| formula | symmetry | system | functional | remark | result | experiment |
|---|---|---|---|---|---|---|
| L12 Pt3Pb | Pm-3m | - | DFT-HSE06 | - | theoretical band gap 0.00 eV | - |
| Mg3NbCo8 | P3m1 | substitutional copper impurity at the magnesium site (next to 12 Co, 3 Mg and 1 Nb), 1 of 9 replaced | r²SCAN+rVV10 | - | D(E) averaged from about 0.4 eV below to about 0.4 eV above E_F 0.830 states/eV per atom; near-E_F spin polarization -48.96 %; total spin moment per cell 36.8 μ_B; maximum atom-resolved spin moment 1.874 μ_B | - |
| Y2RuCo(110) slab | Fm-3m | 7.1 Å thin film | PBEsol+SOC | - | D(E) averaged from about 0.2 eV below to about 0.2 eV above E_F 1.301 states/eV per atom; maximum atom-resolved spin moment 0.855 μ_B; maximum absolute site-resolved orbital moment m_orb 0.102 μ_B | - |
| In2GaTeSe2 | - | neutral gallium vacancy (next to 1 In, 2 Se and 1 Te) in a sheet, supercell of 36 atoms | HSEsol | doubtful | E_vac − E_VBM 5.95 eV | - |
| HgMg2S2Se | Cm | - | DFT-r2SCAN | - | CBM effective mass 0.16 m_0 | - |
| V2MoRu3 | P4/mmm | neutral ruthenium vacancy (14-fold site), 24-site supercell, all Δμ = 0 relative to the elemental phases | PET-OMAD-S (machine-learned potential) | - | energy of formation 1.80 eV | - |
| VSn2Se6 | R-3 | two-dimensional (2D) nanosheet, number of layers: 2 | DFT (LDA) | doubtful: the cells may differ in a second way, such as a distortion that only some of them made, so their differences needn't come from the stated change | D(E) averaged from about 0.2 eV below to about 0.2 eV above E_F 0.275 states/eV per atom | - |
| YFeGe | I4/mmm | - | PBEsol+DMFT | - | theoretical band gap 0.00 eV | - |
| V3Ir4Al8 | Pm-3m | neutral V vacancy, 30-atom cell | PBEsol+DMFT | - | long-time d-shell moment in the paramagnet (maximum over sites) 2.507 μ_B; instantaneous d-shell moment (maximum over sites) 2.902 μ_B | - |
| Co6BSi2 | P-62m | neutral B interstitial, 27-atom cell, from the pure elements | DFT-HSE06 | doubtful: it includes the strain energy of another functional's geometry | energy of formation 1.79 eV | - |
| Nb2S(100) slab | P4/nmm | 5.0 Å thin film | DFT-PBEsol | - | surface formation energy 2.06 J/m2 | - |
| Ta2NiPd3Au2 | C222 | - | BEEF-vdW | - | formation energy -0.21 eV per atom | - |
| Mn3CuSn2S8 | R3m | neutral manganese-on-tin antisite (6-fold site), 28-site supercell, all Δμ = 0 relative to the elemental phases | MACE-MPA-0 (machine-learned potential) | doubtful: it relaxed to a cell whose proportions differ from the given one's by over 8% | energy of formation -0.54 eV | - |
| galena (lead sulphide) | Fm-3m | - | DFT-r2SCAN | - | theoretical widest band gap in the vicinity of the Fermi level 0.693 eV; theoretical E_LUMO − E_HOMO 0.693 eV | band gap 0.41 eV (powder, diffuse reflectance) |
| MnP-type iridium monosilicide(110) slab | Pnma | 8.4 Å thin film | DFT-HSE06 | - | work function Φ 4.87 eV | IrSi (Pnma): work function 5.08 eV (photoemission in UHV) |
| Sr2HfBiO6(010) slab | P21/c | 11.9 Å thin film | MACE-MPA-0 (machine-learned potential) | - | surface formation energy 0.76 J/m2 | - |